silver aluminum ditelluride (AgAlTe$_2$) (space group I$\bar{4}$2d, No. 122) was studied in a photodiode's simulation (drift-diffusion, with HSE06's gap and AMSET on r²SCAN's bands) (remark: for evenly absorbed light, since the calculation absorbs none), where its photodiode 3 dB bandwidth equals 6.70 GHz and its photocurrent density at saturation equals 961.6 A/cm².

Within the Boltzmann equation for a metal (on r²SCAN's electron-phonon coupling, with PBEsol's spin-orbit correction), CsIr$_2$P$_2$ (space group I4/mmm, No. 139) is found to have a conduction-electron mean free path at 300 K calculated with r2SCAN plus any correction for spin-orbit interaction of 13.1 nm, a phonon-limited electrical resistivity at 300 K (r2SCAN, including any spin-orbit correction) of 22.73 μΩ·cm, a r2SCAN square-wire resistivity ρ (w = 8 nm, T = 300 K, any SOC correction included) of 36.9 μΩ·cm, a Drude scattering time τ at 300 K of 19.3 fs, a resistivity along the most resistive direction divided by that along the least resistive (r²SCAN, any spin-orbit correction included) of 9.46 and a phonon-limited resistivity at 300 K along the most conductive direction (r2SCAN, with any spin-orbit correction) of 15.96 μΩ·cm.

Zn$_2$GeS$_4$ (space group I$\bar{4}$2m, No. 121) (temperature: 300, mass of: Zn, mass: 30.0) was studied in Boltzmann equation in the hybrid HSE06, with Zn's mass set to 30, where its average lattice thermal conductivity at 300 K from the Boltzmann transport equation (HSE06, mass of one element changed) equals 13.32 W/m·K, its maximum directional κ$_{lat}$ at T = 300 K from the phonon BTE with HSE06 force constants and an artificial mass for one element equals 18.93 W/m·K, its lattice thermal conductivity along the least conductive direction at 300 K (BTE, HSE06, atomic mass of one element changed) equals 10.51 W/m·K, its phonon thermal conductivity anisotropy (highest/lowest direction) at 300 K from the Boltzmann equation in HSE06, with mass substitution on one element equals 1.80, its isotopically pure κ$_{lat}$ at 300 K (orientational average, phonon BTE, HSE06, mass substitution on one element) equals 13.76 W/m·K and its average phonon linewidth-to-frequency ratio at 300 K from the HSE06 Boltzmann transport equation with the mass of one element altered equals 0.93 %.

YFe$_2$Ge$_2$ (space group I4/mmm, No. 139) was studied in r²SCAN, with independent particles, where its film extinction coefficient at 365 nm equals 1.91 and its n$_{film}$(365 nm) equals 2.66.

AgGaAl$_2$As$_2$Te$_2$ (space group P$\bar{4}$m2, No. 115) (carriers: electrons) was studied in a model fitted to full electron-phonon transport (PBEsol, on bands fitted to HSE06's, with spin-orbit coupling), where its maximum n-type power factor (direction-averaged, from a model fitted to full matrix elements) equals 14 μW/(cm K²).

stannite copper magnesium tin sulfide was studied in r²SCAN+rVV10, where its ε$_s$ equals 10.

Within r²SCAN+rVV10, CsGdSe$_4$ (space group P4/nbm, No. 125) is found to have a G-modulus of 22 GPa and a tensile modulus of 55 GPa.

Within HSE06 hybrid DFT, scheelite-type BaWO4 (space group I41/a) (temperature: 300) is found to have a phonon thermal conductivity along c at 300 K from Boltzmann transport calculations with the HSE06 hybrid functional of 1.94 W/m·K. In experiments on BaWO4 (I41/a), the thermal conductivity is 2.256 W/(m K) (single crystal, along c, 323.15 K, laser flash diffusivity with measured specific heat and density).

Within r²SCAN+U, SrCo$_2$(AsO$_4$)$_2$ (space group P$\bar{1}$, No. 2) is found to have an average volume per atom of 13 Å^3/atom. As measured, SrCo2(AsO4)2 (P-1) has a volume of 12.70 Å³/atom (diffraction).

Within r2SCAN meta-GGA, Na$_3$WN$_3$ (space group Cc, No. 9) is found to have a computed E$_g$ of 2.2 eV.

Sr2OsTaO6 (space group C2/m) was studied in r2SCAN meta-GGA, where its magnetic moment per atom equals 0.1 μB per atom.

SrIn$_2$Se$_4$(121) surface (space group Fddd, No. 70) was studied in r2SCAN meta-GGA, where its specific surface energy equals 0.4 J/m2.

Within r2SCAN meta-GGA, strontium dialuminate (SrAl$_4$O$_7$) (space group C2/c, No. 15) is found to have a maximum directional lattice thermal conductivity at 300 K from the Boltzmann transport equation with r2SCAN of 11.03 W/m·K.

NbVO$_5$ (space group P4/n, No. 85) was studied in Boltzmann equation in r²SCAN+U+rVV10, where its share of the lattice thermal conductivity that is tunnelling between modes in r2SCAN+U with dispersion forces at 300 K equals 6.91 %, its lowest directional κ$_L$ at 300 K (vdW-corrected r²SCAN+U) equals 3.98 W/m·K, its ratio of maximum to minimum directional lattice thermal conductivity at 300 K from r2SCAN+U with van der Waals corrections equals 1.6, its average phonon linewidth-to-frequency ratio at 300 K from r2SCAN+U+vdW equals 2.2 % and its isotropic average of κ$_{ph}$ (300 K, r²SCAN+U including dispersion interactions) equals 5.57 W/m·K.

Within r2SCAN meta-GGA, NbVInC (space group P-3m1) is found to have a K$_0$ of 157 GPa.

Within r2SCAN meta-GGA, AgMg$_2$AlS$_4$ (space group I$\bar{4}$2m, No. 121) is found to have a D$_{calc}$ of 2.96 g/cm³, an energy relative to competing phases of 7 meV per atom and an E$_{coh}$ per atom of 3.99 eV per atom.